Within MVS, intermetallic Cr2Mn3Al in P4/mmm, no. 123 (under 5 GPa pressure) is found to have an average DOS within approximately ±0.2 eV of the Fermi level of 0.692 states/eV per atom.
RuPdAs (ruthenium palladium arsenide) in F-43m, no. 216 was studied in SOGGA, where its C44 equals 63.32 GPa, its isotropic Poisson ratio (VRH) equals 0.332, its polycrystalline longitudinal elastic wave velocity vl equals 5.594 km/s, its polycrystalline transverse sound velocity equals 2.805 km/s and its elastic-constant Debye temperature TD equals 376.5 K.
intermetallic Ni5PtCo2 in I4/mmm, no. 139 was studied in r²SCAN, where its cell volume per atom equals 11 A^3/atom.
CsK3AuCl3 in Pm-3m (-1.5% biaxial strain in the (111) plane) was studied in r²SCAN, where its cell volume per atom equals 36 A^3/atom.
LaZn4Si3 (lanthanum zinc silicide) in P4/mmm, no. 123 was studied in HSE, where its calculated VBM–CBM gap equals 0.0 eV.
Within GGA-PBEsol, intermetallic WCo2 in Fd-3m, no. 227 (lattice parameters set to TaCo2 values) is found to have a magnetic moment of 0.3 μB per atom.
CdCu2SnTe3Se in Cm was studied in SevenNet-0 (machine-learned potential), where its heat of formation equals -0.3 eV/atom.
Within DD-RSH-CAM, HfPt2S6 (hafnium platinum sulfide) in R-3, no. 148 is found to have a calculated lowest direct bandgap of 2.371 eV.
Within MACE-MPA-0 (machine-learned potential), fct CoPt (uniaxial strain ε = +1.2% along [110]) (remark: without LO-TO splitting) is found to have a top zone-centre optical mode of 188 cm-1.
Within GGA-PBEsol, Ce2NBi in P4/nmm, no. 129 is found to have an average DOS within approximately ±0.2 eV of the Fermi level of 3.663 states/eV per atom, a spin polarisation near the Fermi level of 86.62 % and a highest spin magnetic moment among all atomic sites of 0.641 Bohr magnetons.
Within PET-MAD-S 1.6 (machine-learned potential), InGaSb2 in Pmc21 is found to have a heat of formation of -0.2 eV/atom.
intermetallic Cr2MoFe in Fm-3m, no. 225 (lattice parameters set to V2MoFe values) was studied in r²SCAN (remark: doubtful; without LO-TO splitting), where its top zone-centre optical mode equals 256 cm-1.
Within GGA-PBEsol, HfV3P2 (hafnium vanadium phosphide) in I4mm, no. 107 (+1.5% (110) biaxial strain) is found to have a wavenumber of the lowest-lying optical phonon at the Brillouin zone centre (negative if imaginary) of 115.5 cm-1.
Within MS1, intermetallic Ca2Li3 in P-3m1, no. 164 is found to have a calculated VBM–CBM gap of 0.0 eV.
Within GGA-PBEsol, scandium monosilicate (Sc2SiO5) in I41/amd, no. 141 is found to have an elastic-constant Debye temperature TD of 753.0 K.
hexagonal zinc telluride in P63mc, no. 186 (+1.12% shear, axes [0001] and [1-100]) was studied in BEEF-vdW, where its energy relative to the unstrained structure equals 0.208 meV per atom and its shear stress equals 0.196 GPa.
tetragonal iron hemiboride in I4/mcm, no. 140 was studied in TM, where its average DOS within approximately ±0.4 eV of the Fermi level equals 0.675 states/eV per atom, its spin polarisation near the Fermi level equals -18.78 % and its highest spin magnetic moment among all atomic sites equals 2.011 Bohr magnetons. Experiment gives it an ordered moment of 1.9 μB (tetragonal CuAl2-type, for Fe).
NbTi3C2Si2 in Pmm2 was studied in r2SCAN+SOC, where its cell volume per atom equals 14 A^3/atom.
Within r²SCAN, zinc selenogallate (ZnGa2Se4) in P-42m, no. 111 is found to have a heat of formation of -0.8 eV/atom.
Within GGA-PBEsol, Zn2Hg3STe4 in Cm, no. 8 is found to have a cell volume per atom of 30 A^3/atom.
Within HSE, ZrO2 in P42/nmc is found to have a calculated lowest direct bandgap of 5.803 eV. When ZrO2 (tetragonal, P42/nmc) is measured, the smallest direct gap is 5.87 eV (film, nanostructure, 5 nm layers in Al2O3 nanolaminate, Al2O3 absorption subtracted, optical transmission and reflection).
Mg2ZnO3 in Immm was studied in r²SCAN (remark: without LO-TO splitting), where its top zone-centre optical mode equals 505 cm-1.
AgCuTlInTe4 in I-4 was studied in BEEF-vdW, where its heat of formation equals -0.2 eV/atom.
NaBaSrO6I in R3, no. 146 was studied in r²SCAN, where its static k value equals 8.
magnesium metavanadate (MgV2O6) in C2/m, no. 12 was studied in r²SCAN, where its cell volume per atom equals 13 A^3/atom. Experiment gives MgV2O6 (C2/m) a volume of 11.28 Å³/atom (diffraction).
Ca2SrBr6 (calcium strontium bromide) in P-62m, no. 189 was studied in GGA-PBEsol, where its wavenumber of the lowest-lying optical phonon at the Brillouin zone centre (negative if imaginary) equals -67.55 cm-1.
Within PBEsol+DMFT, L12 TiCo3 in Pm-3m, no. 221 (-1.2% (111) biaxial strain) is found to have a long-time d-shell moment in the paramagnet (maximum over sites) of 0.336 Bohr magnetons, a max. d-shell μ_inst of 1.616 Bohr magnetons and a quasi-particle mass in units of the bare band mass of 1.639.
Within GFN1-xTB (tight binding), Ga8NP7 in P-4m2, no. 115 is found to have a cell volume per atom of 21 A^3/atom.
Within SCAN, HfNbF6 (hafnium niobium fluoride) in Fm-3m, no. 225 (remark: doubtful: it includes the strain energy of another functional's geometry) is found to have a heat of formation of -3.2 eV/atom.
FrInSe2 in R-3m was studied in HISS, where its elastic-constant Debye temperature TD equals 174.3 K.
Within GGA-PBEsol, PbCdSe2 (lead cadmium selenide) in R-3m, no. 166 is found to have a C33 of 86.50 GPa, a C44 of 30.15 GPa, an isotropic Poisson ratio (VRH) of 0.326, a polycrystalline longitudinal elastic wave velocity vl of 3.486 km/s, a polycrystalline transverse sound velocity of 1.773 km/s and an elastic-constant Debye temperature TD of 201.7 K.
Ge2ZrTiO8 in Cmm2, no. 35 was studied in HSE, where its cell volume per atom equals 10 A^3/atom.